First-principles data

ScAl3O6 [R3], neutral V_Al (site 1 of 3), 40-atom cell; HSE03; calculated maximum gap around the Fermi energy: 5.165 eV; calculated energy of the lowest unoccupied state relative to the highest occupied state: 0.529 eV; total magnetic moment per cell: 3 μ_B; largest local magnetic moment (spin contribution): 0.524 μ_B
CdMg3SeTe2S [Pmm2]; LDA; hole effective mass (harmonic mean over directions): 0.598 m_e; Hill-averaged shear modulus GH: 13.91 GPa; aggregate Young's modulus Y (VRH): 38.00 GPa; maximum phonon frequency at Γ (simulation cell): 321.9 cm^-1; νH: 0.366; speed of sound (longitudinal, polycrystalline): 4.039 km s⁻¹
GaAlAs2 [Cm], neutral As vacancy (site 6 of 6), 36-atom cell, from the pure elements; PBEsol; E_f: 3.21 eV
HfNbC2 [P4/mmm], neutral Nb_Hf, 32-atom cell, from the pure elements; r²SCAN; E_f: 0.91 eV
ZrTiSi4 [P21/m], (010) facet, 5.4 Å film; PBE; electronic density of states near the Fermi level (within about 0.2 eV): 0.533 states/eV per atom
CdZnTe2 [P3m1], (11-20) facet, 9.0 Å film; PET-MAD-S 1.6 (machine-learned potential); E_surf: 0.24 J/m^2
PdSeS [Pca21], (100) facet, 5.8 Å film; PBE; E_surf: 0.21 J/m^2
Cd2AsBr [P3m1], (11-20) facet, 8.9 Å film; HSE06; valence band maximum below the vacuum level: 5.53 eV
Ga2AlAs3 [P1], neutral V_Ga (site 2 of 4), 24-atom cell; PBEsol; average outward relaxation of the first-neighbor shell around the defect: -0.214 Å; largest atomic shift in the host crystal: 0.268 Å
LiInTe2 [P3m1], (11-20) facet, 9.2 Å film; HSE06; conduction band minimum below the vacuum level: 4.20 eV
ScAlN2 [R-3m], (10-10) surface, 4.4 Å film; PBE (remark: doubtful: it includes the strain energy of another functional's geometry); E_surf: 2.82 J/m^2
c-In2O3, neutral V_O, 40-atom cell, In-rich; r²SCAN; E_f: 1.20 eV
In2GaAs3 [P3m1], Sb substituting for As (site 2 of 6), 1 in 18; PBEsol; cell length a: 4.214 Å; lattice parameter c: 20.88 Å; average of the 4 shortest interatomic distances from the doping site: 2.765 Å; ΔV/V (per-atom volumes): 1.331 %
NaSr2O6Cl [Fm-3m], neutral O vacancy, 40-atom cell, from the pure elements; PBEsol; E_f: 1.38 eV
AuO2 [I41/amd], (001) facet, 9.5 Å film; PBEsol; E_surf: 1.50 J/m^2
BN [Fmm2], two-dimensional crystal, 2 layers; r²SCAN; conduction band minimum below the vacuum level: 1.28 eV; vs experiment: BN (cubic, F-43m): electron affinity -0.3 eV
3R-MoSe2 [R3m], two-dimensional crystal, 4 layers; LDA (remark: doubtful); valence band maximum below the vacuum level: 5.34 eV
InGa3N2As2 [Pm]; PET-OMat-S (machine-learned potential); bulk elastic modulus: 84 GPa
CsRbClI [R3m], (11-20) facet, 7.7 Å film; vdW-DF-cx; conduction band minimum below the vacuum level: 1.19 eV
GaS, Fe_Ga in a sheet, 1 in 18; PBE; energy of substitution: 1.91 eV
ilmenite-type ZnSnO3; HSE06; calculated band gap Eg: 2.98 eV; vs experiment: optical gap 3.7 eV (at an unstated temperature, by optical absorption)
3C-SiC [F-43m], (110) surface, 15.4 Å film, hydrogen-capped; PBEsol; valence band maximum below the vacuum level: 5.06 eV
CeRu2Si2 [I4/mmm]; PET-OMat-S (machine-learned potential); ΔHf: -0.86 eV per atom
Sn3PbSi4C5Ge3 [Pm]; LDA (remark: doubtful: it includes the strain energy of another functional's geometry); formation energy referenced to the Pm phases of Sn4Si4C5Ge3 and Pb4Si4C5Ge3: -15.59 meV per atom
MgZn5Se3Te3 [P3m1], neutral H interstitial, 36-atom cell; PBEsol; calculated maximum gap around the Fermi energy: 0.455 eV; calculated energy of the lowest unoccupied state relative to the highest occupied state: 0.000 eV
HgZnSe2 [P3m1], neutral Zn vacancy (site 3 of 3), 36-atom cell, from the pure elements; PW91 (remark: doubtful: it includes the strain energy of another functional's geometry); E_f: 2.64 eV
GeSSe [P21/m], sheet, 1 layer; PBE+D3(BJ); ΔHf: -0.18 eV per atom
tetragonal WSi2 [I4/mmm], (001) facet, 7.8 Å film; r²SCAN+SOC; WF: 4.62 eV; vs experiment: WSi2 (I4/mmm): work function 4.7 eV (approximate mid-value of reported values)
NbWS4, neutral V_Nb in a sheet, 36-atom cell; LDA; vertical height h between the lowest and highest atoms: 3.118 Å; average outward relaxation of the first-neighbor shell around the defect: -0.071 Å; largest atomic shift in the host crystal: 0.130 Å
BeSnAs2 [R3m]; LDA; lowest Γ-point phonon frequency excluding acoustic modes (imaginary reported as negative): 57.03 cm^-1
Zn3SO2 [Cmc21], (110) facet, 5.1 Å film; HSE06@PBE; calculated direct gap Eg,dir: 3.574 eV
Nb2AsP [Imm2], (010) surface, 6.8 Å film; PW91 (remark: doubtful: it includes the strain energy of another functional's geometry); E_surf: 2.36 J/m^2